Computed values

Ni6Pt2Fe6CoMn (No. 8) by PBEsol → cell volume per atom 11.5 Å^3/atom
GaIn5Sb6 (No. 21), +3% (010) biaxial strain, out-of-plane dimension fixed by PBEsol → E_strain 16.73 meV per atom, mean biaxial stress (tension positive) 2.523 GPa
C6H14N4O4Te2 (No. 2) by r²SCAN+D3(BJ)-ATM → cell volume per atom 11.8 Å^3/atom
Co3Rh2 (No. 69) by r²SCAN → density of states within about 0.2 eV of the Fermi energy 1.110 states/eV per atom, spin polarization P close to the Fermi level -51.57 %, largest atomic spin magnetic moment 2.064 μ_B
WZr4Ge3 (No. 140) by LDA+SOC (remark: doubtful: it includes the strain energy of another functional's geometry) → formation energy per atom -0.73 eV/atom
HfGeO4 (I-4m2) by OFR2 → cell volume per atom 12.2 Å^3/atom [observed: HfGeO4 (I41/a): volume 10.34 Å³/atom (diffraction)]
Ni10Pd4CoFe (No. 12), under uniaxial strain of -1% in the [010] direction by HSE06 → net magnetization 0.94 Bohr magnetons per atom
Fe6Si (R-3m), at 2.5 GPa by PBEsol → cell length a 3.904 Å, c lattice constant 16.90 Å, mass density 8.109 g/cm^3, average nearest-neighbor distance ⟨d_NN⟩ 2.383 Å, shortest Fe nearest-neighbour distance 2.379 Å, maximum distance from Fe to its first-shell neighbors 2.444 Å
AuIrBa2 (No. 160), -1.2% biaxial strain parallel to (0001) by LDA → theoretical E_g 0.00 eV
MoK2OCl5 (No. 107), -3% strain along [100], no Poisson relaxation by PBEsol → theoretical E_g 0.41 eV
CaC2 (I4/mmm) by optB88-vdW → average electron effective mass 0.45 m₀
In2CuSbSe2 (No. 119) by PBEsol → elastic constant C44 25.94 GPa, Poisson's ratio (Voigt–Reuss–Hill average) 0.337, isotropic aggregate V_P 3.718 km s⁻¹, speed of sound (shear waves, polycrystal) 1.844 km s⁻¹, elastic-constant Debye temperature T_D 204.4 K
C18H12N4 (No. 2), under 2 GPa by AM05 → theoretical E_g 1.29 eV
CuAu2Sc3 (No. 164) by PBEsol → bulk modulus B 110 GPa
ZrMnPt2 (I-4m2), spins parallel by LDA → net magnetization 0.88 Bohr magnetons per atom
GaLiO2 (No. 166) by optB88-vdW → theoretical smallest direct gap 2.709 eV [observed: GaLiO2 (Pna21): band gap 5.6 eV (powder, optical band gap)]
PtRhMnMg (No. 216) by HSEsol → cell volume per atom 14.5 Å^3/atom
InGaBi2 (I-42d) by PBEsol → cell volume per atom 34.5 Å^3/atom
SrSiTaVO8 (No. 143) by PBEsol → mass density 4.750 g/cm^3, average nearest-neighbor distance ⟨d_NN⟩ 1.804 Å, cell length a 5.427 Å, c lattice constant 6.518 Å, average distance from the Ta site to its 4 nearest neighbors 1.823 Å
ZrHfSe2Te2 (P2/m) by rVV10 (remark: without LO-TO splitting) → highest phonon wavenumber at q = 0 (without LO–TO splitting) 214 cm^-1
UPtIn (P-62m) by BLYP+SOC → density of states within about 0.2 eV of the Fermi energy 1.651 states/eV per atom, largest atomic spin magnetic moment 1.784 μ_B, highest atom-resolved orbital moment m_L in absolute value 2.282 μ_B
Sn2Mo2C (No. 194) by LDA → theoretical E_g 0.00 eV
AuHf3N (No. 221), +1% biaxial strain parallel to (110) by rVV10 → theoretical E_g 0.00 eV
BaC2 (C2/c) by SCAN (remark: doubtful: it includes the strain energy of another functional's geometry) → formation energy per atom -0.14 eV/atom [observed: BaC2 (I4/mmm): formation enthalpy -18 kcal/mol (298 K)]
AuVF6 (R-3), +2% uniaxial strain along [0001] by PBEsol → E_strain 0.002 meV per atom, uniaxial stress (tension positive) 0.273 GPa
GaInN2 (No. 164), lattice fixed to that of InAlN2 by LDA → average electron effective mass 0.12 m₀
Lu2MgSiO6 (No. 148) by PBEsol (remark: without LO-TO splitting) → highest phonon wavenumber at q = 0 (without LO–TO splitting) 761 cm^-1
Ti2CrIr2NiIn2 (P-4m2) by BEEF-vdW → cell volume per atom 15.7 Å^3/atom
GaS (No. 166) by r²SCANh → theoretical E_g 2.64 eV [observed: GaS (3-layer polytype, R-3m): band gap 2.55 eV (film, room-temperature photoluminescence)]
Fe2YLaCGe2 (No. 8) by PBEsol → cell volume per atom 16.7 Å^3/atom
CuZnGa2In2O8 (No. 6), under uniaxial strain of -2% in the [010] direction by HSE06 → net magnetization 0.07 Bohr magnetons per atom
Co2BO3F (No. 167) by r²SCAN (remark: not the ground state) → net magnetization 0.86 Bohr magnetons per atom